Calculations on scandium bismuth selenide (ScBi<sub>2</sub>Se<sub>4</sub>) [R-3m] with LDA yield a DOS near E<sub>F</sub> (about ±0.2 eV) of 0.376 states/eV per atom. Calculations on VBaAs<sub>2</sub>O<sub>8</sub> [C2/m] ((001) plane strained biaxially by +1%) with r2SCAN yield a volume per atom of 14.6 Å³ per atom. Experimentally, unstrained VBaAs2O8 (P21/c) has a volume of 13.99 Å³/atom (diffraction). Calculations on titanium boride (TiB) [Pnma] (+2.4% biaxial strain in (010), no Poisson relaxation) with rVV10 yield a calculated band-gap energy of 0.00 eV. In the lab, unstrained TiB (Pnma) shows a band gap of 0 eV (a metal, no gap). With HSE06, we obtain for ordered Cd<sub>0.25</sub>Zn<sub>0.75</sub>O [P-4m2] ((001) plane strained biaxially by -2.25%) a length of lattice vector a of 3.240 Å, a length of lattice vector c of 9.796 Å, a D<sub>calc</sub> of 6.014 g cm⁻³, a mean nearest-neighbour distance of 2.009 Å, a shortest bond length from O to its first coordination sphere of 1.984 Å and a longest O–neighbour distance in the first coordination sphere of 2.182 Å. Calculations on In3Te4 [R-3m] (+4.5% shear strain between [11-20] and [0001]) with HSE06+D3(BJ) yield a DOS near E<sub>F</sub> (about ±0.2 eV) of 0.186 states/eV per atom, a strain energy of 3.670 meV/atom and a shearing stress (τ) of 0.875 GPa. With PBEsol, we obtain for Au<sub>2</sub>In<sub>5</sub> intermetallic [C2/m] a volume per atom of 23.3 Å³ per atom. With HSE06, we obtain for Ca4Bi2O [I4/mmm] (+1.5% uniaxial strain along [100]) a CBM effective mass of 0.24 m_e. Calculations on magnesium gadolinium oxide (MgGd<sub>3</sub>O) [R-3m] with HSE06 yield a volume per atom of 23.5 Å³ per atom. With LDA, we obtain for brookite TiO<sub>2</sub> [Pbca] (+6.75% [010]/[001] shear strain) a directionally averaged hole effective mass (harmonic mean) of 1.604 m_e. Measurements on unstrained TiO2 (anatase, I41/amd) find a hole mass of 0.8 m_e (298 K). With HSE06, we obtain for lanthanum copper germanide (LaCuGe) [P-6m2] (+1.5% biaxial strain in (0001), no Poisson relaxation) a calculated band-gap energy of 0.00 eV. Calculations on HfWO4 [P4/nmm] (+1% biaxial strain in the (001) plane) with PET-OMat-S (machine-learned potential) yield a volume per atom of 11.0 Å³ per atom. With PET-OMat-S (machine-learned potential), we obtain for NiAuSn<sub>4</sub> intermetallic [P4/mmm] an E<sub>form</sub> of -0.13 eV/atom. Calculations on C10H4N2S2 [P-1] with rVV10 (remark: doubtful) yield a CBM effective mass of 2.07 m_e. With SOGGA11, we obtain for Pd<sub>3</sub>In<sub>2</sub>Sn<sub>3</sub> intermetallic [R-3m] a volume per atom of 21.6 Å³ per atom. Calculations on ordered Mo<sub>0.25</sub>W<sub>0.75</sub>S<sub>2</sub> [Imm2] (uniaxially strained by -0.5% along [100]) with r2SCAN+D3(BJ) (remark: doubtful) yield a CBM effective mass of 0.58 m_e. Calculations on 2H-TaTe2 [P63/mmc] with r2SCAN-L (remark: doubtful: it includes the strain energy of another functional's geometry) yield an E<sub>form</sub> of -0.37 eV/atom. With HSE06, we obtain for TaTcIrIn intermetallic [P4<sub>2</sub>/mmc] a DOS near E<sub>F</sub> (about ±0.2 eV) of 0.065 states/eV per atom. Calculations on LaY<sub>2</sub>Co<sub>4</sub>Ga<sub>2</sub> intermetallic [C2/m] (uniaxially strained by +1.5% along [001]) with PBEsol yield a volume per atom of 17.5 Å³ per atom. With HSE06, we obtain for Cd<sub>2</sub>AuAg<sub>3</sub>Ge<sub>2</sub>S<sub>4</sub>Se<sub>4</sub> [C2] an E<sub>form</sub> of -0.38 eV/atom. With r2SCAN+SOC, we obtain for lithium scandium arsenide (Li<sub>3</sub>ScAs<sub>2</sub>) [P-3m1] a DOS near E<sub>F</sub> (about ±0.2 eV) of 0.031 states/eV per atom. With PBEsol+DMFT, we obtain for PtFe<sub>6</sub>Ni<sub>7</sub> intermetallic [P4/mmm] a largest persistent d-electron local moment in the paramagnet of 2.247 μB and a largest instantaneous d-shell magnetic moment of 2.601 μB. Calculations on HCl [I4mm] (at p = 1.5 GPa) with rev-vdW-DF2 yield a bulk modulus B of 15 GPa. Experiment gives HCl (solid) at ambient pressure a bulk modulus of 0.79 GPa. With r2SCAN+rVV10, we obtain for tantalum cobalt selenide (TaCoSe<sub>5</sub>) [Cmcm] a D<sub>calc</sub> of 7.235 g cm⁻³, a mean nearest-neighbour distance of 2.419 Å, a length of lattice vector a of 3.385 Å, a lattice parameter b of 12.30 Å, a length of lattice vector c of 14.00 Å and a mean radius of the first coordination shell around the selenium site of 2.416 Å. Calculations on WRh<sub>7</sub> intermetallic [Fm-3m] with GFN1-xTB (tight binding) yield a bulk modulus B of 213 GPa. With r2SCAN, we obtain for SnAl<sub>4</sub>Sb<sub>2</sub>Se [I-42m] (lattice fixed to that of Ga<sub>4</sub>SnSb<sub>2</sub>Se) a bulk modulus B of 56 GPa. Calculations on MgRhCo2C [P4/mmm] (+2.25% biaxial strain in the (001) plane, other dimensions held) with PBEsol+DMFT yield a largest persistent d-electron local moment in the paramagnet of 0.540 μB, a largest instantaneous d-shell magnetic moment of 1.485 μB and a quasiparticle mass enhancement of 2.267. Calculations on Ti<sub>2</sub>NbMn<sub>3</sub> intermetallic [P4/mmm] (uniaxially strained by -0.75% along [001]) with MS-B86bl (remark: doubtful: the k-mesh, or the interpolation on it, may be too coarse) yield a DOS near E<sub>F</sub> (about ±0.2 eV) of 0.965 states/eV per atom. With LDA, we obtain for Cr<sub>3</sub>Co intermetallic [Pm-3n] (uniaxially strained by -0.8% along [001]) a DOS near E<sub>F</sub> (about ±0.2 eV) of 1.657 states/eV per atom, a spin polarisation in the vicinity of the Fermi level of -2.98 % and a largest single-site spin moment (m<sub>max</sub>) of 0.303 μB. With MS2, we obtain for AgCd2AlSe4 [I-42m] (remark: doubtful: it includes the strain energy of another functional's geometry) an E<sub>form</sub> of -0.60 eV/atom. Calculations on Pt<sub>3</sub>Mn<sub>4</sub> intermetallic [R3] (at p = 15 GPa) with r2SCAN (remark: not the ground state) yield a DOS near E<sub>F</sub> (about ±0.2 eV) of 0.631 states/eV per atom, a spin polarisation in the vicinity of the Fermi level of -24.76 % and a largest single-site spin moment (m<sub>max</sub>) of 3.912 μB. With HSE06@PBE, we obtain for ordered GeS<sub>0.5</sub>Te<sub>0.5</sub> [R3m] ((0001) plane strained biaxially by +0.75%) a calculated direct band gap of 0.479 eV. With r2SCAN+D4, we obtain for C<sub>4</sub>H<sub>21</sub>NO<sub>6</sub> [P2<sub>1</sub>/m] (at p = 1 GPa) (remark: doubtful) a directionally averaged hole effective mass (harmonic mean) of 4.205 m_e.